Q: What does PBEsol give for Bi2AlGa (space group P3m1)?
A: The density of electronic states g(E) within roughly 0.2 eV on either side of the Fermi level is 0.045 states/eV per atom.

Q: What does GLLB-SC give for a sheet of Mo2S3Te (-3% biaxial strain in its plane) (remark: doubtful)?
A: The electron band mass is 0.99 m_0.

Q: What does optB86b-vdW+U give for rhombohedral barium metatitanate (+1.6% biaxial (0001) strain at constant perpendicular cell length) (remark: doubtful)?
A: The strain energy per atom is 7.750 meV atom⁻¹ and the mean in-plane normal stress in the tension-positive convention is 6.164 GPa.

Task: estimate the SevenNet-l3i5 (machine-learned potential) result for NiPtTi2Si2 (space group Pmn2_1) (under biaxial strain of -1.5% in the (010) plane).
Answer: strain energy per atom 5.127 meV atom⁻¹ and mean in-plane normal stress in the tension-positive convention -3.885 GPa

Task: estimate the HSE06 result for Pb3S2Se (space group P2/m).
Answer: calculated band-gap energy 0.65 eV

Task: estimate the PBE+U result for Nb2Pb3O8 (space group C2).
Answer: mean atomic volume 17.0 Å^3/atom

Task: estimate the PBEsol result for AlInSe3 (space group P6_3/mmc) (constrained to the YAlSe3 lattice) (remark: doubtful).
Answer: density of electronic states g(E) within roughly 0.2 eV on either side of the Fermi level 0.021 states/eV per atom

In the lab, unstrained Ga2O3 (α, corundum, R-3c) shows a band gap of 5.1 eV.
Task: estimate the GLLB-SC result for corundum-type gallium sesquioxide (under biaxial strain of -2% in the (0001) plane).
Answer: calculated band-gap energy 5.19 eV

Q: What does PBE give for Co3IrCr3C7 (space group Cmcm)?
A: The lattice parameter a is 3.758 Å, the length of lattice vector b is 19.57 Å and the lattice parameter c is 7.333 Å.

Q: What does HSE06+D3(BJ) give for SrSn2As2 (space group R-3m) (+1.6% biaxial strain in the (0001) plane) (remark: doubtful: the step to a band edge, which was taken from another method's bands, may not hold here)?
A: The calculated band-gap energy is 0.00 eV.

Q: What does PBE give for SnSi7 (space group Pm)?
A: The density is 2.959 g/cc, the mean nearest-neighbour (NN) spacing is 2.393 Å, the lattice parameter a is 6.535 Å, the length of lattice vector b is 3.947 Å, the lattice parameter c is 6.860 Å and the β (conventional cell) is 90.01 °.

Task: estimate the PBE+D3(BJ) result for Ga8P7As (space group R3) (under biaxial strain of -2% in the (0001) plane).
Answer: calculated Eg (direct) 0.253 eV

Q: What does r2SCAN give for yttrium(III) fluoride (space group P-3m1)?
A: The calculated Eg (direct) is 8.476 eV.

Task: estimate the r2SCAN result for Cd2SSe (space group I2_12_12_1) (under biaxial strain of -2% in the (001) plane).
Answer: longest S–X distance (X = first-shell neighbor) 2.552 Å and strain component in the direction normal to (001) 2.898 %

As measured, SiO2 (amorphous) has an electron mass of 0.5 m_e (film, tunnelling effective mass, thermally grown thin oxide, Fowler-Nordheim tunnelling).
Q: What does PBEsol give for SiO2 (space group P6222) (-1.2% uniaxial strain along [1-100])?
A: The electron band mass is 0.52 m_0.

Q: What does SevenNet-0 (machine-learned potential) give for TiVHf2Si4 (space group Pm)?
A: The lowest optical phonon frequency at Γ (imaginary shown as negative) is 81.32 1/cm.

Task: estimate the WC result for Zn2CuMgO4 (space group P3m1) (constrained to the MgCdZn2O4 lattice).
Answer: density of electronic states g(E) within roughly 0.2 eV on either side of the Fermi level 0.441 states/eV per atom, spin polarisation of the electronic states near the Fermi level -46.60 % and highest spin magnetic moment among all atomic sites 0.325 μB

Task: estimate the PBEsol result for YScAlN3 (space group Imm2) (-1.2% uniaxial strain along [001]).
Answer: longest Y–X distance (X = first-shell neighbor) 2.344 Å and mean transverse strain ε_trans 0.266 %

Task: estimate the PBEsol result for CSiO4 (space group F-43m).
Answer: polycrystalline Poisson's ratio ν (Hill average) 0.330, longitudinal wave speed cL in a polycrystal 11.38 km/s, shear sound speed (polycrystalline) 5.735 km/s and Debye temperature from elastic constants 806.5 K

Q: What does WC give for VLuO3 (space group Pm-3m)?
A: The density of electronic states g(E) within roughly 0.2 eV on either side of the Fermi level is 0.532 states/eV per atom and the spin polarisation of the electronic states near the Fermi level is 19.39 %.

Q: What does PBE give for MoTaN2 (space group C2/m) (-2.4% strain applied along the [010] axis)?
A: The density of electronic states g(E) within roughly 0.4 eV on either side of the Fermi level is 0.384 states/eV per atom, the strain energy per atom is 8.408 meV atom⁻¹ and the σ_uniaxial (tensile > 0) is -10.59 GPa.

Q: What does SevenNet-0 (machine-learned potential) give for w-indium mononitride (+2.4% strain applied along the [0001] axis)?
A: The strain energy per atom is 4.455 meV atom⁻¹ and the σ_uniaxial (tensile > 0) is 3.784 GPa.

In experiments on unstrained YTaO4 (C2/c), the optical gap is 5.0 eV (single crystal, absorption edge from Tauc plots of polarized transmittance).
Q: What does PBEsol give for yttrium orthotantalate (space group P2_1) (under biaxial strain of -2% in the (001) plane)?
A: The calculated Eg (direct) is 3.439 eV.

Q: What does rigid-ion Morse (force field) give for copper aluminum dioxide (space group Pna2_1) (under biaxial strain of +1% in the (010) plane) (remark: doubtful: it relaxed to a cell whose proportions differ from the given one's by over 8%)?
A: The strain energy per atom is 1.094 meV atom⁻¹ and the mean in-plane normal stress in the tension-positive convention is 1.962 GPa.